Computed values

Within PBE, FeMo$_2$ (Fmmm, orthorhombic) (+1% uniaxial strain along [001]) is found to have a calculated electronic band gap of 0.00 eV.

K$_3$ClI$_2$ (P$\bar{3}$m1, trigonal) (-1.2% biaxial strain in the (11-20) plane) was studied in r2SCAN, where its calculated electronic band gap equals 4.49 eV.

CSi3O8 (Cmmm) was studied in GW (G0W0 from PBEsol), where its calculated electronic band gap equals 3.97 eV.

Within PBEsol, Sn$_3$Ag$_{11}$NiSb (Pm, monoclinic) (-2% biaxial strain in the (100) plane) is found to have a calculated electronic band gap of 0.00 eV.

Within PBE, BiHfBaNaO$_6$ (P4$_2$/mmc, tetragonal) is found to have a calculated electronic band gap of 1.16 eV.

Within HSE06, CuAu-type GaInAs$_2$ is found to have a calculated electronic band gap of 0.73 eV. In the lab, Ga0.5In0.5As (alloy) shows a band gap of 0.8 eV (polycrystal, 100 K, direct, n = 5e16 to 2.5e18 cm-3, photoconductivity).

Cr3Si-type Ta$_3$Si was studied in PBEsol, where its calculated electronic band gap equals 0.00 eV. Measurements on Ta3Si (Pm-3n) find a band gap of 0 eV (A15, a metal, no gap).

tantalum arsenide (I4$_1$md, tetragonal) (-3% biaxial strain in the (110) plane) was studied in PBE (remark: doubtful: the gap is so narrow that the bands may be crossed or inverted), where its calculated electronic band gap equals 0.02 eV.

Within PBEsol, Ru$_4$LaP$_{12}$ (Im$\bar{3}$, cubic) (-1% biaxial strain in the (001) plane) is found to have a calculated electronic band gap of 0.00 eV. Experimentally, unstrained Ru4LaP12 (Im-3) has a band gap of 0 eV (a metal, no gap).

Ga$_4$Tl$_4$SSe$_7$ (Pm, monoclinic) was studied in r2SCAN+rVV10, where its calculated electronic band gap equals 0.46 eV.

Within PBEsol, Li3SrInTe4 (P-43m) is found to have a calculated electronic band gap of 0.89 eV.

Within GW (G0W0 from PBE), ScLaSi$_2$O$_7$ (C2, monoclinic) is found to have a calculated electronic band gap of 7.50 eV.

Within PBEsol+D3(BJ), AlGaInN$_3$ (Imm2, orthorhombic) (+3.6% biaxial strain in the (001) plane, other dimensions held) is found to have a calculated electronic band gap of 0.90 eV.

In2PF (P4/nmm) was studied in PBE+D3, where its calculated electronic band gap equals 0.00 eV.

Li$_2$IBr (P4/mmm, tetragonal) was studied in RPBE, where its calculated electronic band gap equals 4.41 eV.

CuNiMn$_2$Sb$_2$ (R3m, rhombohedral) (+1.6% uniaxial strain along [0001], other dimensions held) was studied in PBEsol, where its calculated electronic band gap equals 0.00 eV.